Calculated properties

Na₂CuClBr₂ in P3m1 was studied in LDA, where its volume equals 20.7 Å³/atom.

TlBi in Pm3̄m was studied in PBEsol, where its lattice constant a equals 3.882 Å, its density equals 11.73 g/cm³ and its mean distance to the nearest neighbour equals 3.362 Å. Experiment gives it a = 3.99 Å (CsCl type (B2)).

Co₃Pt₂Pd in P4/mmm was studied in SevenNet-l3i5 (machine-learned potential), where its shear modulus (Hill average) equals 78.20 GPa, its Young's modulus (Hill average) equals 204.6 GPa, its elastic constant C11 equals 330.5 GPa, its elastic constant C12 equals 66.49 GPa, its elastic constant C13 equals 138.0 GPa and its elastic constant C33 equals 253.0 GPa.

W₆C₅ in C2/m was studied in LDA, where its formation energy equals 0.06 eV/atom.

In₄PAs₃ in Pmm2 (under biaxial strain of +1.2% in the (001) plane) was studied in GFN1-xTB (tight binding), where its volume equals 27.9 Å³/atom.

Within rigid-ion Morse (force field), SiGeO4 in Cmmm is found to have a bulk modulus of 295 GPa.

Within r2SCAN, HgZn5S4Se2 in Cm (+1% biaxial strain in the (001) plane) is found to have a lattice constant a of 20.72 Å, a lattice constant b of 3.943 Å, a lattice constant c of 6.415 Å, a density of 5.155 g/cm³, a mean distance to the nearest neighbour of 2.383 Å and a shortest distance from Hg to its first shell of neighbours of 2.529 Å.

YHfCoNi in Pmc21 was studied in PBE, where its longest distance from Ni to its first shell of neighbours equals 2.801 Å.

Within rev-vdW-DF2, PbSn₂O₃ in P4/nmm (under uniaxial strain of -0.75% in the [001] direction) is found to have a volume of 18.7 Å³/atom.

Within LDA, rhombohedral Sb in R3̄m (under biaxial strain of +2% in the (0001) plane) (remark: without LO-TO splitting) is found to have a highest zone-center phonon of 139 cm-1. In the lab, unstrained Sb (R-3m) shows a highest zone-centre phonon of 155.8 cm⁻¹ (single crystal, 7 K, femtosecond pump-probe reflectivity).

Within PBE, Mn₂ZnTe₃ in P3̄m1 (-1.5% [0001] uniaxial strain, lateral dimensions fixed) is found to have a density of states within about 0.2 eV of the Fermi level of 0.450 states/eV per atom, a spin polarisation near the Fermi level of 8.43 % and a largest spin moment on one atom of 4.141 μB.

Within SevenNet-l3i5 (machine-learned potential), VCoSi4 in R-3m is found to have a formation energy of -0.38 eV/atom.

Fe3Al in Fm-3m was studied in r2SCAN, where its magnetic moment equals 1.86 μB/atom. Experimentally, it has a saturation moment per atom of 1.3 μB.

Within rev-vdW-DF2, Ge₄SSe₂Te in Pm is found to have a lattice constant a of 4.476 Å, a lattice constant b of 3.915 Å, a lattice constant c of 11.08 Å, a density of 5.201 g/cm³, a mean distance to the nearest neighbour of 2.557 Å and a β of the conventional cell of 90.44 °.

Within PET-MAD-S 1.6 (machine-learned potential), orthorhombic Sr₂Si (under biaxial strain of +1.5% in the (010) plane) is found to have an energy relative to the unstrained cell of 2.736 meV/atom and a mean in-plane stress, positive in tension of 0.885 GPa.

SnCd₃S₄ in Cmmm was studied in SevenNet-l3i5 (machine-learned potential), where its shear modulus (Hill average) equals 22.05 GPa, its Young's modulus (Hill average) equals 59.54 GPa, its Poisson's ratio (Hill average) equals 0.350, its longitudinal speed of sound in a polycrystal equals 4.143 km/s, its transverse speed of sound in a polycrystal equals 1.991 km/s and its elastic Debye temperature equals 238.6 K.

Within r2SCAN, SnO in Cmc2₁ is found to have a calculated band gap of 1.62 eV. In the lab, SnO (P4/nmm) shows a band gap of 0.7 eV.

Within PBE, beta-MoSi2 in P6422 (remark: without LO-TO splitting) is found to have a highest zone-center phonon of 406 cm-1. When MoSi2 (I4/mmm) is measured, the highest zone-centre phonon is 440 cm⁻¹ (Raman scattering).

Within PBE, NdB6 in Pm-3m (remark: not the ground state) is found to have a volume of 10.1 Å³/atom. When NdB6 (Pm-3m) is measured, the volume is 10.05 Å³/atom (diffraction).

Within PBEsol, sellaite (MgF₂) (under biaxial strain of +1% in the (001) plane) is found to have a volume of 11.0 Å³/atom. As measured, unstrained MgF2 (P42/mnm) has a volume of 10.88 Å³/atom (diffraction).

cubic BaTiO₃ (at a pressure of 4 GPa) was studied in PBE, where its volume equals 12.8 Å³/atom. Experimentally, BaTiO3 (Pm-3m) at ambient pressure has a volume of 13.14 Å³/atom (298 K, diffraction).

YMn3Nb3Ge6 in P6mm (+1.6% biaxial strain in the (0001) plane) was studied in vdW-DF-C09, where its magnetic moment equals 0.45 μB/atom.

Within PBE+SOC, a sheet of TaMoS4 (-0.5% uniaxial strain in its plane, at right angles to a shortest lattice vector) is found to have a density of states within about 0.2 eV of the Fermi level of 0.454 states/eV per atom.

Ag3Cu3Sn2 in Pm (+3% uniaxial strain along [100]) was studied in PBE, where its volume equals 17.2 Å³/atom.